We ran AMSET without the carriers' screening of phonons (r²SCAN's bands fitted to HSE06's, with spin-orbit coupling) on antimony trisulfide (Sb2S3) in Pnma and found that its POP share of the total hole scattering rate at 900 K (pure crystal) is 95 %, its p-type power factor anisotropy at 900 K (AMSET, best-axis peak over worst-axis value at the same doping) is 3.0, its doping-optimised p-type AMSET power factor along the most favourable axis at 900 K is 6.4 μW/(cm K²), its electrical conductivity σ computed with AMSET for 10¹⁹ cm⁻³ hole doping at 900 K is 6 S/cm and its AMSET-calculated mobility at 900 K for a hole concentration of 10¹⁹ cm⁻³ is 4 cm2/V·s.
We ran DFT-r2SCAN on Tl3Mn2F7 in I4/mmm and found that its V/N is 16.5 Å³ per atom.
When AgZn2InTe4 in I-42m (temperature: 300, grain: 20) is calculated with r²SCAN+rVV10, the lattice thermal conductivity along the most conductive direction at 300 K (BTE, r2SCAN) is 3.76 W m-1 K-1, the lattice contribution to the thermal conductivity at 300 K (directional average, single isotope per element, r2SCAN + BTE) is 3.65 W m-1 K-1, the four-phonon scattering fraction for heat-carrying modes at 300 K from the Boltzmann transport equation with r2SCAN is 23.5 %, the thermal-conductivity-weighted median phonon mean free path at 300 K from r2SCAN BTE calculations is 100.9 nm, the BTE-calculated LTC along the a axis at 300 K using r2SCAN is 3.76 W m-1 K-1 and the lattice contribution to the thermal conductivity along b at 300 K (Boltzmann transport, r2SCAN meta-GGA) is 3.76 W m-1 K-1.
We ran r²SCAN, for the best-conducting or the mean polarisation on InNb2O6 in C2/m (remark: above a zero of ε1 at 0.40 eV that is too damped to count) and found that its first plasmon energy Ep (best-conducting or mean polarisation) is 1.69 eV.
We ran r²SCAN+rVV10 on YAlSe3 in Pm and found that its magnetic moment per atom is 0.00 μ_B/atom.
We ran Boltzmann equation in the hybrid HSE06 on In2MoO6 in P4_2/mnm (temperature: 300) and found that its average lattice thermal conductivity at 300 K from the Boltzmann transport equation (HSE06) is 5.85 W m-1 K-1, its smallest principal value of the HSE06 BTE lattice thermal conductivity tensor at 300 K is 5.57 W m-1 K-1, its lattice thermal conductivity anisotropy ratio κ_max/κ_min at 300 K (BTE, HSE06) is 1.08, its mean frequency-normalised phonon linewidth at 300 K from HSE06 Boltzmann transport is 4.59 % and its off-diagonal share of the lattice thermal conductivity at 300 K in an HSE06 BTE calculation is 11.80 %.
When the (107) surface of La3Pd4Ge4 in Immm is calculated with DFT-r2SCAN, the E_surf is 1.03 J m⁻².
When Ti5Nb5Ge6 in Amm2 is calculated with DFT-r2SCAN, the largest atomic magnetic moment is 0.33 μB, the magnetic polarization J is 0.00 T, the abs(P(EF)) is 0.00 % and the energy change from FM to the most stable non-FM ordering is -7 meV per magnetic atom.
We ran r²SCAN+rVV10 on SbTeSe3 in P-1 and found that its density is 5.15 g/cm3, its ΔE vs. competing phases is 69 meV/atom and its cohesive energy is 2.76 eV atom⁻¹.
We ran DFT-r2SCAN on Sr2AlO3F in P4/nmm and found that its clamped-ion permittivity ε∞ computed with the r2SCAN functional is 3.09.
We ran Boltzmann equation in r²SCAN on SrZn3O4 in Cm and found that its coherence fraction κC/(κP + κC) at 300 K from r2SCAN BTE calculations is 6.91 %, its ratio of κL in the most conductive direction to that in the least conductive at 300 K (Boltzmann transport, r²SCAN) is 1.86, its lowest directional κL at 300 K (r2SCAN, phonon BTE) is 2.78 W m-1 K-1, its mean phonon Γ/ω at 300 K (r2SCAN BTE) is 3.48 % and its average lattice thermal conductivity at 300 K (r2SCAN) is 3.99 W m-1 K-1.
We ran DFT-r2SCAN on the Zr3SnO8(10-1) surface in P2 and found that its E_surf is 2.02 J m⁻².
When dysprosium chromite (DyCrO3) in Pnma is calculated with r²SCAN+U, the thermal-conductivity-weighted median phonon mean free path Λ50 at 300 K (Boltzmann transport, r2SCAN with Hubbard U) is 92.1 nm and the four-phonon contribution to the total scattering rate of heat-carrying phonons at 300 K (BTE, r2SCAN+U) is 6.9 %.
We ran DFT-HSE06 on LiSnTe2 in C2/c and found that its theoretical electronic band gap is 0.00 eV.
When CuAl3P2Se2 in P-4m2 is calculated with DFT-HSE06, the theoretical minimum direct band gap is 1.92 eV, the theoretical E_gap with SO coupling is 1.89 eV, the density is 3.57 g/cm3 and the ΔE vs. competing phases is 8 meV/atom.
We ran Boltzmann equation in r²SCAN+rVV10 on Mg3In2Se6 in R3 and found that its coherence fraction κC/(κP + κC) at 300 K from r2SCAN BTE calculations is 2.44 %, its ratio of κL in the most conductive direction to that in the least conductive at 300 K (Boltzmann transport, r²SCAN) is 1.21, its lowest directional κL at 300 K (r2SCAN, phonon BTE) is 3.21 W m-1 K-1, its mean phonon Γ/ω at 300 K (r2SCAN BTE) is 1.34 % and its average κL at 300 K (BTE, r2SCAN) is 3.43 W m-1 K-1.
When TiRhAl5 in P4/mmm is calculated with time-dependent r²SCAN, the position of the main maximum of −Im(1/ε) in TD-DFT is 17.0 eV.
We ran r²SCAN+rVV10 on the Sc2Ni2In(201) surface in P4/mbm (treated as non-magnetic) and found that its E_surf is 1.58 J m⁻².
We ran r²SCAN+rVV10 on Sc4C3 in I-43d and found that its magnetic moment per atom is 0.00 μ_B/atom.
When MgZn2Te3 in Cc is calculated with HSE06 with spin-orbit coupling, the energy gap Eg from the HSE06 hybrid functional with spin–orbit interaction is 2.22 eV, the valence-band-edge spin splitting calculated with HSE06 is 0.000 meV, the HSE06 k-linear spin-splitting coefficient at the VBM is 0.01 eV Å, the Rashba contribution to the spin texture at the valence band edge (HSE06) is 0.00 %, the CB-edge spin splitting Δc from HSE06 is 0.000 meV and the linear-in-k spin-splitting parameter of the conduction band edge from HSE06 is 0.02 eV Å.
We ran DFT-PBEsol on ZrNbSi in I4/mmm and found that its shear elastic modulus is 63 GPa and its Young's modulus is 167 GPa.
When Mg2CdSe3 in Cc (temperature: 300) is calculated with Boltzmann equation in PET-MAD, on a structure that the potential relaxed and DFT didn't, the average κL at 300 K (MLIP, BTE) is 5.92 W m-1 K-1, the largest eigenvalue of the κl tensor at 300 K (MLIP + BTE) is 6.60 W m-1 K-1, the Boltzmann-transport lattice thermal conductivity κl along the poorest-conducting direction at 300 K from a machine-learned force field is 4.97 W m-1 K-1, the max/min LTC anisotropy at 300 K (MLIP-BTE) is 1.33, the average isotopically pure lattice thermal conductivity at 300 K (BTE, machine-learning potential) is 6.16 W m-1 K-1 and the mean ratio of phonon linewidth to phonon frequency at 300 K from the Boltzmann equation with MLIP force constants is 0.90 %.
In experiments on CuSe (P63/mmc), the density is 6.122 g/cm³ (klockmannite, 298 K, X-ray density) and the cohesive energy is 603 kJ/mol (heats of formation). We ran DFT-r2SCAN on klockmannite CuSe in P63/mmc and found that its density is 5.95 g/cm3, its ΔE vs. competing phases is 22 meV/atom, its cohesive energy is 3.39 eV atom⁻¹ and its D(EF) is 0.29 per eV per atom.
When Y3RuO7 in C222_1 is calculated with DFT-r2SCAN, the V/N is 12.9 Å³ per atom.
We ran DFT-r2SCAN on CaCu2Ga2 in P4/nmm and found that its V/N is 17.4 Å³ per atom.
When ScAlO3 (Pnma) is measured, the density is 4.28 g/cm³ (perovskite). We ran DFT-r2SCAN on scandium aluminate perovskite and found that its density is 4.30 g/cm3, its ΔE vs. competing phases is 14 meV/atom and its cohesive energy is 6.79 eV atom⁻¹.
When Al(SO4)F in P-1 is calculated with the Bethe-Salpeter equation (on r²SCAN's bands), the S1 exciton binding energy (BSE) is 1.499 eV, the singlet–triplet energy gap ΔEST is 586.9 meV, the energy of the first non-dark singlet exciton relative to the lowest singlet is 129 meV and the splitting between the lowest singlet and the lowest bright exciton is 1134 meV.
We ran DFT-HSE06 on AlSiP3 in Pnma and found that its theoretical minimum direct band gap is 1.90 eV.
We ran DFT-r2SCAN on Nb8V in I4/mmm and found that its V/N is 17.6 Å³ per atom.
We ran DFT-r2SCAN on SrNiSn in Pnma and found that its density is 6.38 g/cm3, its ΔE vs. competing phases is 132 meV/atom, its cohesive energy is 3.63 eV atom⁻¹ and its D(EF) is 0.56 per eV per atom.
Measurements on CuGaTe2 (I-42d) find a thermal conductivity of 8 W/(m K) (polycrystal, 295 K, laser flash with Dulong-Petit heat capacity). When chalcopyrite copper gallium telluride (temperature: 300) is calculated with DFT-HSE06, the highest principal lattice thermal conductivity at 300 K from the Peierls–Boltzmann equation with the HSE06 hybrid functional is 10.26 W m-1 K-1, the isotropic average of κl at 300 K in the absence of isotopic disorder (HSE06 Boltzmann transport calculation) is 10.11 W m-1 K-1, the 4ph share of the total scattering rate of heat-carrying phonons at 300 K (HSE06 phonon BTE) is 15.0 %, the thermal-conductivity-weighted median phonon mean free path at 300 K from HSE06 BTE calculations is 158.1 nm, the a-axis lattice thermal conductivity at 300 K (BTE, HSE06) is 9.77 W m-1 K-1 and the phononic thermal conductivity κph parallel to the crystallographic b axis at 300 K from the BTE at the HSE06 level is 9.77 W m-1 K-1.
When SrZnB2O5 in C2 is calculated with r²SCANh, the high-frequency dielectric constant ε∞ is 2.79, the lowest zone-center optical phonon frequency is 107 1/cm and the maximum zone-center phonon frequency with LO-TO splitting is 1515 1/cm.